DFT results

## AlMoNb2 (space group #71)
MACE-MPA-0 (machine-learned potential) results
atomic volume: 16.8 Å³ per atom

## CH7N7O4 (space group #7), (001) biaxial strain, ε = -3%
HSE06+D3(BJ) results
atomic volume: 9.2 Å³ per atom
measured: unstrained CH7N7O4 (Pc): volume = 9.59 Å³/atom (293 K, diffraction)

## CaNi3Si2 (space group #191)
DFT-PBEsol results
atomic volume: 13.7 Å³ per atom

## Co4Si3Zn (space group #146)
DFT-r2SCAN results
atomic volume: 11.0 Å³ per atom

## Nb5Ta4 (space group #164)
r2SCAN+SOC results
atomic volume: 18.0 Å³ per atom

## Zn8SSe2Te5 (space group Pmm2)
DFT-r2SCAN results
atomic volume: 25.8 Å³ per atom

## FeSi2Ti2 (space group #12), (001) biaxial strain, ε = -2%
DFT-PBEsol results
atomic volume: 13.3 Å³ per atom

## CaGa2 (space group P6/mmm)
MACE-MPA-0 (machine-learned potential) results
remark: doubtful: it relaxed to a cell whose proportions differ from the given one's by over 8%
atomic volume: 23.3 Å³ per atom

## NaInHfF6 (space group P312)
PET-OMat-S (machine-learned potential) results
atomic volume: 19.4 Å³ per atom

## C46H54Si2 (space group #2)
PET-MAD-S 1.6+D3(BJ) (machine-learned potential) results
atomic volume: 9.3 Å³ per atom
measured: volume = 9.48 Å³/atom (123 K, diffraction)

## Ag8CuBi3 (space group P3m1)
HISS results
atomic volume: 21.2 Å³ per atom

## MoPtSe6Sn (space group #156)
r2SCAN+rVV10 results
atomic volume: 23.0 Å³ per atom

## Ba2IrLaO6 (space group #12), (001) biaxial strain, ε = +1%
DFT-r2SCAN results
atomic volume: 15.9 Å³ per atom

## ordered Mg0.25Cd0.75Se (space group #11)
MACE-MPA-0 (machine-learned potential) results
atomic volume: 23.0 Å³ per atom

## Cs2PbTe2 (space group #72)
PET-MAD-S 1.6 (machine-learned potential) results
atomic volume: 51.0 Å³ per atom

## InMgNiPt (space group #216)
r2SCAN-L results
atomic volume: 15.9 Å³ per atom